First-principles data

Cd2Zn3S3Se2 in R3m by PBEsol → energy of formation -0.67 eV/atom
ScSb3Se2Te4 in R3m by BEEF-vdW → energy of formation -0.47 eV/atom
Rb2NaCdF6 in Fm-3m by PBEsol → energy of formation -2.32 eV/atom
La2Zr2O7 (lanthanum zirconium oxide) in C2/m by r2SCAN → energy of formation -3.65 eV/atom; vs observed: La2Zr2O7 (Fd-3m): formation enthalpy -4102 kJ/mol (powder, 298 K, high-temperature oxide melt drop solution calorimetry)
CaScSe2 in P4/mmm by PBEsol → energy of formation -1.78 eV/atom
Ca10CuAg in I4/mmm by PET-OMAD-S (machine-learned potential) → energy of formation -0.04 eV/atom
Ga2Al3S8 in C2/m by PBEsol → energy of formation -0.86 eV/atom
Ba2Au3 in R-3m by BEEF-vdW → energy of formation -0.80 eV/atom